Calculated properties

Compound  Symmetry  System  Theory  Remark  Result  expt.
hexagonal BaPtS  P6_3/mmc, no. 194  -  mTASK  -  electronic DOS in a window of about ±0.2 eV centered on the Fermi energy 0.048 states/eV per atom  -
orthorhombic hafnium germanate  Cmmm, no. 65  -  r²SCAN  -  V/N 10.9 A^3/atom  HfGeO4 (I41/a): volume = 10.34 Å³/atom (diffraction)
ZrMn2O6  P-31m  at 2.5 GPa  GGA-PBEsol  not the ground state  largest on-site spin moment 2.482 μB  -
hexagonal Pt3Ag  P-6m2, no. 187  -  r2SCAN+rVV10  -  formation energy per atom 0.01 eV atom⁻¹  -
trigonal TiRhZn  P-3m1, no. 164  -  GGA-PBEsol  without LO-TO splitting  highest-frequency Γ mode without LO–TO splitting 277 1/cm  -
tetragonal LaTi2Ir3  P4/mmm, no. 123  -  vdW-DF3-opt2  doubtful  electronic DOS in a window of about ±0.2 eV centered on the Fermi energy 0.442 states/eV per atom  -
monoclinic In2SbGaAlAs5  Cm, no. 8  uniaxially strained by +1.5% along [001]  GGA-PBEsol  -  wavenumber of the lowest-lying optical phonon at the Brillouin zone centre (negative if imaginary) 40.11 1/cm  -
SrCa5S6  C2/m  -  HSE12+SOC  doubtful  average electron effective mass 0.40 m₀  -
hexagonal CsSrCO3F  P-6m2, no. 187  -  PBE0  -  computed smallest valence-to-conduction band gap at the same k-point 6.824 eV  -
trigonal Sr3TiAl2O9  P-3m1, no. 164  (0001)-plane biaxial strain: +1%  rSCAN  -  computed electronic band gap 0.00 eV  -
monoclinic ScAlN2  Cm, no. 8  with the lattice vectors of ScGaN2  GGA-PBEsol  -  computed smallest valence-to-conduction band gap at the same k-point 2.678 eV  -
tetragonal SrTaIr  P4/nmm, no. 129  -  HSE12s  without LO-TO splitting  highest-frequency Γ mode without LO–TO splitting 199 1/cm  -
NaLi3O2  P-4m2  -  RPA@r2SCAN  doubtful: it includes the strain energy of another functional's geometry  formation energy per atom -1.79 eV atom⁻¹  -
tetragonal MnFeZn4  P4/mmm, no. 123  -  GGA-PBEsol  -  V/N 12.8 A^3/atom  -
monoclinic Mg6SSe2Te3  Pm, no. 6  -  MACE-MPA-0 (machine-learned potential)  -  V/N 29.8 A^3/atom  -
monoclinic InGa2N2As  Cm, no. 8  -  HSE  -  V/N 15.9 A^3/atom  -